Formula  Space group  Case  Functional  Remark  Result  experiment
IrLaGe  P63/mmc, no. 194  -  r2SCAN meta-GGA  -  E_f -0.91 eV atom⁻¹  -
RhMg  R-3m  -  PET-OMAD-S (machine-learned potential)  -  arithmetic mean of the Voigt and Reuss shear moduli 62.64 GPa; isotropic Young's modulus in the Voigt–Reuss–Hill (VRH) scheme 160.4 GPa; C11 180.0 GPa; C12 92.38 GPa; C44 79.58 GPa; largest normal-mode wavenumber at the simulation cell's Brillouin-zone center 307.1 cm-1  -
CuMgP  F-43m, no. 216  -  HSE06 hybrid DFT  -  unit-cell parameter a 5.832 Å; ρ_calc 3.980 g/cm3; mean nearest-neighbour distance 2.525 Å  -
RhAuTe2  R-3m, no. 166  -  MACE-MPA-0 (machine-learned potential)  -  arithmetic mean of the Voigt and Reuss shear moduli 18.14 GPa; isotropic Young's modulus in the Voigt–Reuss–Hill (VRH) scheme 50.17 GPa; C11 82.85 GPa; C12 44.83 GPa; C13 60.20 GPa; C33 211.1 GPa  -
rock-salt TiN  Fm-3m  -  MS-PBEl  -  DOS within ~0.2 eV of E_F 0.407 states/eV per atom; avg. Fermi velocity v_F 7.333 10⁵ m/s; direction-averaged Drude plasma frequency 7.878 eV; (ρλ)_avg over directions 6.049 10⁻¹⁶ Ω m²  plasma energy = 7 eV
AlGa2AsN2  P3m1, no. 156  -  DFT (PBEsol)  -  lowest optical phonon frequency at Γ (imaginary shown as negative) 64.70 cm-1  -
W4Nb2Ta2BC3  Cm, no. 8  -  HSE06 hybrid DFT  -  mean atomic volume 13.1 Å³/atom  -
Mo3Nb2Hf  P4/mmm, no. 123  -  DFT (PBEsol)  -  lowest optical phonon frequency at Γ (imaginary shown as negative) 59.19 cm-1; basal-plane resistivity due to electron-phonon scattering at 300 K 9.895 micro-ohm cm; c-axis electron-phonon resistivity at 300 K 14.53 micro-ohm cm; electron-phonon mass enhancement parameter λ 0.538; conduction-electron mean free path at 300 K 6.584 nm  -
MnTiTe4  P-3m1, no. 164  under 0.5 GPa pressure  PBEsol+SOC  -  calculated energy band gap 0.00 eV  -
IrTa2  I4/mcm, no. 140  -  PET-OMat-S (machine-learned potential)  -  bulk elastic modulus 234 GPa  -
AgRh2Ru  P4/mmm, no. 123  -  DFT (PBEsol)  -  calculated energy band gap 0.00 eV  -
BaCaS2  R-3m  -  WC  -  mean atomic volume 26.9 Å³/atom  -
ZrVPb  I4/mmm  -  r2SCAN meta-GGA  -  mean atomic volume 20.4 Å³/atom  -
copper nitride  P6322, no. 182  -  r2SCAN meta-GGA  without LO-TO splitting  highest-frequency Γ mode without LO–TO splitting 514 cm-1  Cu3N (cubic anti-ReO3, Pm-3m): highest zone-centre phonon = 629.1 cm⁻¹ (film, FTIR reflectivity and transmissivity)
BaAgP  P63/mmc  -  r2SCAN meta-GGA  -  unit-cell parameter a 4.502 Å; length of lattice vector c 8.947 Å; ρ_calc 5.841 g/cm3; mean nearest-neighbour distance 2.876 Å  a = 4.496, c = 8.828 Å (diffraction)
GaIrMg  I4mm, no. 107  (001) plane strained biaxially by -1%  vdW-DF3-opt2  -  DOS within ~0.2 eV of E_F 0.382 states/eV per atom; avg. Fermi velocity v_F 3.467 10⁵ m/s; energy relative to the unstrained structure 1.884 meV per atom; average in-plane stress (tensile positive) -1.938 GPa  -
Be2GeSiP4  I-4, no. 82  -  MACE-MPA-0 (machine-learned potential)  without LO-TO splitting  highest-frequency Γ mode without LO–TO splitting 550 cm-1  -
InCuRh2B  P4/mmm, no. 123  -  OFR2  -  calculated energy band gap 0.00 eV  -
ScZn2LiO4  I-42m, no. 121  lattice parameters set to LiZn2AlO4 values  r2SCAN meta-GGA  without LO-TO splitting  highest-frequency Γ mode without LO–TO splitting 648 cm-1  -
silicon phosphide  R-3m, no. 166  under 1.5 GPa pressure  r2SCAN+D3(BJ)  -  relative volume change -3.684 %  -
SnCu2BeTe4  I-4, no. 82  [100] axis strained uniaxially by -1.6%  HISS  -  calculated minimum direct energy gap 1.456 eV; energy relative to the unstrained structure 1.107 meV per atom; uniaxial stress (+ tensile, − compressive) -0.812 GPa  -
BaSrSn  F-43m  -  PET-OMat-S (machine-learned potential)  -  arithmetic mean of the Voigt and Reuss shear moduli 11.32 GPa; isotropic Young's modulus in the Voigt–Reuss–Hill (VRH) scheme 28.96 GPa; C11 44.67 GPa; C12 10.47 GPa; C44 8.54 GPa; Poisson's ratio from the Hill-averaged bulk and shear moduli 0.279  -
AlGaInBSb4  P222, no. 16  -  PET-MAD-S 1.6 (machine-learned potential)  -  bulk elastic modulus 57 GPa  -
Ga3YN4  Pmm2, no. 25  lattice parameters set to InGa3N4 values  GFN1-xTB (tight binding)  -  lowest optical phonon frequency at Γ (imaginary shown as negative) 42.58 cm-1  -